First-principles data

| Formula | Space group | Case | Theory | Remark | Result | expt. |
|---|---|---|---|---|---|---|
| HfNi2As2 | P-3m1 | Co-for-Ni substitution, substituted fraction x = 1/12 | MACE-MPA-0 (machine-learned potential) | - | energy of substitution 0.2 eV | - |
| CsRbCd2OSe2 | P-1 | - | GGA-PBEsol | - | volume 28 Å³/atom | - |
| Pd5InGe | P4/mmm | Cu-for-Pd substitution (12-fold site), substituted fraction x = 1/20 | HSE06 | - | energy of substitution 0.4 eV | - |
| Sr2PdCuAs2 | P-6m2 | neutral Cu on the Pd site, 24-atom host supercell | r²SCAN | - | electronic density of states near the Fermi level (within about 0.4 eV) 0.172 states/eV per atom | - |
| NbSe2Cl2 | P-1 | - | rVV10 | doubtful | effective mass of electrons 1.13 m_0 | - |
| (100)-oriented Pd8Al2Sb surface | C2/m | 13.2 Å thick film | GGA-PBEsol | - | work function 4.6 eV | - |
| Ti3Cu3O | Fd-3m | C substituting for O, 1 in 4 | optPBE-vdW | - | electronic density of states near the Fermi level (within about 0.4 eV) 0.907 states/eV per atom | - |
| Ag3O4 | - | (010) film, about 9 Å thick, with N for the outermost O | r²SCAN | - | work function 5.6 eV | - |
| In2S2Se | R-3m | 2D slab, 1-layer | HSE06+D3 | - | electron affinity 5.7 eV | - |
| ScGa2Al3N6 | P3m1 | - | DD-r²SCANH | - | calculated widest DOS gap near the Fermi level EF 4.584 eV; calculated energy separation between the highest filled and lowest empty states 4.584 eV | - |
| Co5Ni2 | - | (001) film, about 11 Å thick ({210} on the underlying cubic axes), with Fe for the outermost Co | r²SCAN | - | electronic density of states near the Fermi level (within about 0.2 eV) 0.834 states/eV per atom; spin polarization ratio near the Fermi energy -64.08 %; largest local magnetic moment (spin contribution) 3.263 μ_B | - |
| MgCd2Zn2Se5 | R3m | (11-20) surface, 8.3 Å film | LDA | - | ionization potential (IP) 6.0 eV | - |
| (010)-oriented Y4CuIn surface | P21/m | 13.9 Å thick film | r²SCAN+SOC | doubtful: it includes the strain energy of another functional's geometry | surface energy 1.1 J m⁻² | - |
| AgZnPS4 | I-4 | - | r²SCAN | - | calculated bandgap 2.8 eV | AgZnPS4 (Pna21): band gap = 2.76 eV (powder, optical gap) |
| Ba2CaSeO6 | Fm-3m | - | HSE06 | - | calculated minimum direct band gap 4.481 eV | - |
| (11-20)-oriented YScCTe surface | P63mc | 3.7 Å thick film | r²SCAN | - | ionization potential (IP) 4.4 eV | - |
| CoNi5Si6 | Pmm2 | - | r²SCAN | - | lattice parameter a 2.967 Å; unit-cell edge length b 3.250 Å; cell length c 14.00 Å | - |
| cubic palladium diselenide | - | - | MS2 | - | electronic density of states near the Fermi level (within about 0.4 eV) 0.568 states/eV per atom | - |
| Mg2LaAs2 | P-3m1 | Sr-for-La substitution, substituted fraction x = 1/9 | r²SCAN | - | electronic density of states near the Fermi level (within about 0.4 eV) 0.322 states/eV per atom | - |
| (111)-oriented L12 zirconium trialuminide surface | - | 7.1 Å thick film | GGA-PBEsol | - | mean nearest-neighbour distance 2.829 Å; film thickness (nucleus to nucleus) 5.077 Å; minimum interatomic distance 2.777 Å | - |
| CsClF6 | R-3 | neutral interstitial F, 24-atom host supercell | HSE06 | - | calculated widest DOS gap near the Fermi level EF 3.721 eV; calculated energy separation between the highest filled and lowest empty states 3.721 eV; total magnetization of the cell 1 μ_B; largest local magnetic moment (spin contribution) 0.502 μ_B | - |
| palladium silicide | Fm-3m | As-for-Si substitution, substituted fraction x = 1/8 | GGA-PBEsol | - | energy of substitution 1.1 eV | - |
| Co3Ni4Cu | P4mm | Rh-for-Co substitution (next to 8 Co and 4 Cu), 16.7% Rh-doped | r²SCAN | - | electronic density of states near the Fermi level (within about 0.4 eV) 0.933 states/eV per atom; spin polarization ratio near the Fermi energy -69.40 %; total magnetization of the cell 16.23 μ_B; largest local magnetic moment (spin contribution) 2.090 μ_B | - |
| RhSn2 | I4/mcm | - | AM05 | - | electronic density of states near the Fermi level (within about 0.4 eV) 0.374 states/eV per atom | - |
| NbW4S10 | Cm | 2D slab, 1-layer | r²SCAN+D3(BJ) | - | electronic density of states near the Fermi level (within about 0.2 eV) 0.236 states/eV per atom | - |
| (110)-oriented CaPSe3 surface | P21/c | 9.0 Å thick film | HSE06 | - | calculated minimum direct band gap 0.976 eV | - |
| Y3CuSiS7 | P63 | Br-for-S substitution (site 2 of 3), substituted fraction x = 1/14 | r²SCAN | - | calculated widest DOS gap near the Fermi level EF 2.115 eV; calculated energy separation between the highest filled and lowest empty states 0.000 eV | - |
| V2Co3Pt | Cmmm | - | r²SCAN | - | lattice parameter a 3.653 Å; unit-cell edge length b 11.02 Å; cell length c 3.517 Å; crystal density 11.11 g cm⁻³; mean nearest-neighbour distance 2.531 Å; mean Co–neighbor distance (12 nearest neighbors) 2.556 Å | - |
| WIr | - | slab model of the (110) surface, approx. thickness: 8 Å, orientation: {100} (parent cubic basis), substitution: Pt for outermost Ir | LDA | - | work function 5.0 eV | - |
| In4P2AsSb | Cm | neutral In-site vacancy (site 2 of 8), 32-atom supercell, elemental reference states | HSE06 | doubtful: it includes the strain energy of another functional's geometry | energy of formation 3.8 eV | - |
| rutile vanadium dioxide | - | - | rMS-RPBEl | - | electronic density of states near the Fermi level (within about 0.2 eV) 0.441 states/eV per atom; spin polarization ratio near the Fermi energy 100 %; largest local magnetic moment (spin contribution) 1.124 μ_B | - |
| ZrSnPt3Se10 | P3m1 | - | rVV10 | - | electronic density of states near the Fermi level (within about 0.4 eV) 0.223 states/eV per atom | - |